DFT results

Q: What does r²SCAN give for Co8H (R-3m)?
A: The maximum local magnetic moment is 1.97 Bohr magnetons, the μ_0M_s is 0.00 T, the magnitude of the spin polarization at the Fermi level is 0.00 % and the magnetic energy difference ΔE = E_other − EFM (lowest-energy other order) is -12 meV per magnetic atom.

Task: estimate the r²SCAN result for NbVO4 (Pbcn) (remark: the magnetic order is undecided).
Answer: maximum local magnetic moment 1.41 Bohr magnetons, μ_0M_s 0.00 T and magnetic energy difference ΔE = E_other − EFM (lowest-energy other order) -1 meV per magnetic atom

Q: What does r²SCAN give for Mn2Fe3Al4 (P-3m1)?
A: The maximum local magnetic moment is 3.29 Bohr magnetons, the μ_0M_s is 1.33 T, the magnitude of the spin polarization at the Fermi level is 31 % and the magnetic energy difference ΔE = E_other − EFM (lowest-energy other order) is 73 meV per magnetic atom.

Task: estimate the r²SCAN result for Cu2TcI6 (P21/c).
Answer: maximum local magnetic moment 2.27 Bohr magnetons, μ_0M_s 0.00 T and magnetic energy difference ΔE = E_other − EFM (lowest-energy other order) -22 meV per magnetic atom

Q: What does r²SCAN give for Fe3Ni (Cmmm)?
A: The maximum local magnetic moment is 2.86 Bohr magnetons, the μ_0M_s is 2.24 T, the magnitude of the spin polarization at the Fermi level is 63 % and the magnetic energy difference ΔE = E_other − EFM (lowest-energy other order) is 42 meV per magnetic atom.

Task: estimate the r2SCAN+U result for MnSnF4 (Cmc21).
Answer: maximum local magnetic moment 4.16 Bohr magnetons, μ_0M_s 0.00 T and magnetic energy difference ΔE = E_other − EFM (lowest-energy other order) -13 meV per magnetic atom

Q: What does r²SCAN give for Ti3SbN (Pm-3m)?
A: The maximum local magnetic moment is 0.57 Bohr magnetons, the μ_0M_s is 0.46 T, the magnitude of the spin polarization at the Fermi level is 7 % and the magnetic energy difference ΔE = E_other − EFM (lowest-energy other order) is 22 meV per magnetic atom.

Task: estimate the r²SCAN result for Mn3Al5 (I4/mmm).
Answer: maximum local magnetic moment 3.16 Bohr magnetons, μ_0M_s 0.29 T, magnitude of the spin polarization at the Fermi level 24 % and magnetic energy difference ΔE = E_other − EFM (lowest-energy other order) -40.9 meV per magnetic atom

Task: estimate the r²SCAN result for Fe3Rh (P4/mmm).
Answer: maximum local magnetic moment 3.15 Bohr magnetons, μ_0M_s 2.23 T, magnitude of the spin polarization at the Fermi level 39 % and magnetic energy difference ΔE = E_other − EFM (lowest-energy other order) 99 meV per magnetic atom
Measurements on Fe0.75Rh0.25 (alloy) find a saturation moment per atom of 2.39 μB (0 K).

Q: What does r²SCAN give for Mn2AlN (P63/mmc)?
A: The maximum local magnetic moment is 2.78 Bohr magnetons, the μ_0M_s is 0.00 T, the magnitude of the spin polarization at the Fermi level is 0.00 % and the magnetic energy difference ΔE = E_other − EFM (lowest-energy other order) is -176 meV per magnetic atom.

Task: estimate the r²SCAN result for VCr2C2 (Cmc21).
Answer: maximum local magnetic moment 1.27 Bohr magnetons, μ_0M_s 0.00 T, magnitude of the spin polarization at the Fermi level 0.00 % and magnetic energy difference ΔE = E_other − EFM (lowest-energy other order) -32 meV per magnetic atom

Q: What does r²SCAN give for Mn3Co3Ga2 (Pmmm) (remark: the magnetic order is undecided)?
A: The maximum local magnetic moment is 3.58 Bohr magnetons, the μ_0M_s is 1.75 T, the magnitude of the spin polarization at the Fermi level is 22 % and the magnetic energy difference ΔE = E_other − EFM (lowest-energy other order) is 2 meV per magnetic atom.

Q: What does r2SCAN+U give for TaVO4 (I41md)?
A: The maximum local magnetic moment is 1.54 Bohr magnetons, the μ_0M_s is 0.35 T and the magnetic energy difference ΔE = E_other − EFM (lowest-energy other order) is 6 meV per magnetic atom.

Q: What does r2SCAN+rVV10 give for CrWTe4 (P-6m2)?
A: The maximum local magnetic moment is 2.85 Bohr magnetons, the μ_0M_s is 0.00 T, the magnitude of the spin polarization at the Fermi level is 0.00 % and the magnetic energy difference ΔE = E_other − EFM (lowest-energy other order) is -149.4 meV per magnetic atom.

Q: What does r²SCAN give for FeCo10B3 (Cmc21)?
A: The maximum local magnetic moment is 3.00 Bohr magnetons, the μ_0M_s is 1.53 T, the magnitude of the spin polarization at the Fermi level is 60 % and the magnetic energy difference ΔE = E_other − EFM (lowest-energy other order) is 30 meV per magnetic atom.

Task: estimate the GGA-PBEsol result for Mn6Si2B (P-62m) (remark: the magnetic order is undecided).
Answer: maximum local magnetic moment 1.80 Bohr magnetons, μ_0M_s 0.00 T, magnitude of the spin polarization at the Fermi level 0.00 % and magnetic energy difference ΔE = E_other − EFM (lowest-energy other order) -2 meV per magnetic atom

Q: What does r2SCAN+U give for rubidium iron pyrophosphate (P21/c)?
A: The maximum local magnetic moment is 4.07 Bohr magnetons, the μ_0M_s is 0.00 T and the magnetic energy difference ΔE = E_other − EFM (lowest-energy other order) is -13 meV per magnetic atom.

Q: What does r2SCAN+U give for Li4Mn2Si3O10 (C2/c)?
A: The maximum local magnetic moment is 4.17 Bohr magnetons, the μ_0M_s is 0.00 T and the magnetic energy difference ΔE = E_other − EFM (lowest-energy other order) is -2 meV per magnetic atom.

Q: What does r2SCAN+rVV10 give for CrCl2F (C2/m) (remark: the magnetic order is undecided)?
A: The maximum local magnetic moment is 2.42 Bohr magnetons, the μ_0M_s is 0.43 T and the magnetic energy difference ΔE = E_other − EFM (lowest-energy other order) is 0.0 meV per magnetic atom.

Q: What does HSE06 give for SrLaZnRuO6 (Pc)?
A: The maximum local magnetic moment is 1.62 Bohr magnetons, the μ_0M_s is 0.00 T and the magnetic energy difference ΔE = E_other − EFM (lowest-energy other order) is -10 meV per magnetic atom.

Task: estimate the r²SCAN result for Ta3Fe8Ga (P3m1).
Answer: maximum local magnetic moment 2.46 Bohr magnetons, μ_0M_s 1.16 T, magnitude of the spin polarization at the Fermi level 10 % and magnetic energy difference ΔE = E_other − EFM (lowest-energy other order) 10 meV per magnetic atom

Q: What does r2SCAN+U give for iron(III) niobate (I41md)?
A: The maximum local magnetic moment is 4.00 Bohr magnetons, the μ_0M_s is 0.00 T and the magnetic energy difference ΔE = E_other − EFM (lowest-energy other order) is -79 meV per magnetic atom.

Task: estimate the r2SCAN+U result for Mn2P4O13 (P21/c).
Answer: maximum local magnetic moment 3.35 Bohr magnetons, μ_0M_s 0.00 T and magnetic energy difference ΔE = E_other − EFM (lowest-energy other order) -3 meV per magnetic atom

Q: What does r²SCAN give for TmMnGe (P-62m) (remark: 4f moments left out)?
A: The maximum local magnetic moment is 3.75 Bohr magnetons, the μ_0M_s is 0.00 T, the magnitude of the spin polarization at the Fermi level is 0.00 % and the magnetic energy difference ΔE = E_other − EFM (lowest-energy other order) is -17 meV per magnetic atom.

Q: What does r2SCAN+U give for strontium cobalt tungstate (P21/c)?
A: The maximum local magnetic moment is 2.62 Bohr magnetons, the μ_0M_s is 0.00 T and the magnetic energy difference ΔE = E_other − EFM (lowest-energy other order) is -8 meV per magnetic atom.
In the lab, it shows an ordered moment of 2.35 μB (powder, for Co, 4 K, neutron diffraction).

Q: What does r²SCAN give for orthorhombic perovskite lanthanum chromite?
A: The maximum local magnetic moment is 2.33 Bohr magnetons, the μ_0M_s is 0.00 T and the magnetic energy difference ΔE = E_other − EFM (lowest-energy other order) is -80 meV per magnetic atom.
Experiment gives LaCrO3 (Pnma) an ordered moment of 2.45 μB (for Cr, 4.2 K).

Task: estimate the r2SCAN+U result for Li5Fe4Si6O20 (P1) (remark: the magnetic order is undecided).
Answer: maximum local magnetic moment 3.92 Bohr magnetons, μ_0M_s 0.25 T and magnetic energy difference ΔE = E_other − EFM (lowest-energy other order) -7 meV per magnetic atom

Task: estimate the r²SCAN result for Mn6Co5Ga (Cmmm).
Answer: maximum local magnetic moment 3.30 Bohr magnetons, μ_0M_s 2.15 T, magnitude of the spin polarization at the Fermi level 48 % and magnetic energy difference ΔE = E_other − EFM (lowest-energy other order) 71 meV per magnetic atom

Q: What does r²SCAN give for Sr2BiIrO6 (C2/m)?
A: The maximum local magnetic moment is 0.79 Bohr magnetons, the μ_0M_s is 0.00 T, the magnitude of the spin polarization at the Fermi level is 0.00 % and the magnetic energy difference ΔE = E_other − EFM (lowest-energy other order) is -37 meV per magnetic atom.

Q: What does r²SCAN give for HfTi2MnCo8 (R3m)?
A: The maximum local magnetic moment is 3.75 Bohr magnetons, the μ_0M_s is 1.01 T, the magnitude of the spin polarization at the Fermi level is 39 % and the magnetic energy difference ΔE = E_other − EFM (lowest-energy other order) is 36 meV per magnetic atom.

Q: What does r²SCAN give for NaGdO2 (I41/amd)?
A: The maximum local magnetic moment is 6.86 Bohr magnetons, the μ_0M_s is 0.00 T and the magnetic energy difference ΔE = E_other − EFM (lowest-energy other order) is -6 meV per magnetic atom.

Q: What does r²SCAN give for Ba4GdCu3O9 (Pm-3n) (remark: the magnetic order is undecided)?
A: The maximum local magnetic moment is 6.80 Bohr magnetons, the μ_0M_s is 0.31 T, the magnitude of the spin polarization at the Fermi level is 1 % and the magnetic energy difference ΔE = E_other − EFM (lowest-energy other order) is 0.0 meV per magnetic atom.